Task: estimate the r2SCAN result for Ti6RhNi (Pm-3).
Answer: energy of formation -0.31 eV per atom

Q: What does LAK give for SrBa3S4 (R-3m)?
A: The energy of formation is -2.45 eV per atom.

Q: What does r2SCAN give for Sc2Cu2C (R-3m)?
A: The energy of formation is -0.24 eV per atom.

Q: What does r2SCAN give for Ba3Ti2O6 (I4/mmm)?
A: The energy of formation is -3.10 eV per atom.

Q: What does PBEsol+D3(BJ) give for Li4MgZn3As4 (P-43m) (remark: doubtful: it includes the strain energy of another functional's geometry)?
A: The energy of formation is -0.54 eV per atom.

Task: estimate the SG4 result for Sc2MgSi2 (P4/mbm).
Answer: energy of formation -0.75 eV per atom

Q: What does r²SCAN+D3(BJ) give for MgCuAl (Cmcm) (remark: doubtful: it includes the strain energy of another functional's geometry)?
A: The energy of formation is -0.15 eV per atom.

Q: What does HSE06 give for KBrCl2 (R-3m)?
A: The energy of formation is -1.06 eV per atom.

When FeGa3 (P42/mnm) is measured, the formation enthalpy is -99.2 kJ/mol (powder, 298 K, direct synthesis calorimetry).
Q: What does LDA give for FeGa3 (P42/mnm) (remark: doubtful: it includes the strain energy of another functional's geometry)?
A: The energy of formation is -0.33 eV per atom.

Q: What does PET-OMAD-S (machine-learned potential) give for Na2HgTe2 (I4/mmm)?
A: The energy of formation is -0.53 eV per atom.

Q: What does PBEsol give for InPS2Se2 (C2)?
A: The energy of formation is -0.31 eV per atom.

Task: estimate the vdW-DF result for TaTi3C2N2 (I4/mmm).
Answer: energy of formation -1.42 eV per atom

Q: What does PBEsol give for BaSrZn2SiGa (P3m1)?
A: The energy of formation is -0.37 eV per atom.

Q: What does PBEsol give for LaIn2BiTe3S (Pm)?
A: The energy of formation is -0.64 eV per atom.

Task: estimate the r2SCAN result for Mg2PtPd (I4/mmm).
Answer: energy of formation -0.83 eV per atom

Task: estimate the BLYP result for MoPt4 (I4/m).
Answer: energy of formation -0.25 eV per atom

Q: What does revTPSS give for Al5P2AsBi2 (I-4m2)?
A: The energy of formation is -0.18 eV per atom.

Q: What does r2SCAN give for V3Au2 (I4/mmm)?
A: The energy of formation is -0.10 eV per atom.

Q: What does PET-OMat-S (machine-learned potential) give for SrCaPd2Zn (Imm2)?
A: The energy of formation is -0.64 eV per atom.

As measured, InCuS2 (I-42d) has a formation enthalpy of -221.7 kJ/mol.
Q: What does r2SCAN give for CuAu-ordered InCuS2 (P-4m2)?
A: The energy of formation is -0.66 eV per atom.

Q: What does vdW-DF3-opt2 give for Zr2InN (R3m)?
A: The energy of formation is -1.21 eV per atom.

Task: estimate the r2SCAN result for CuAgHgSnSe2Te2 (C2).
Answer: energy of formation -0.24 eV per atom

Q: What does PET-OMat-S (machine-learned potential) give for LiTaPtCd (F-43m)?
A: The energy of formation is -0.29 eV per atom.

Q: What does MS-B86bl give for ScRhCu2 (P4/mmm)?
A: The energy of formation is -0.45 eV per atom.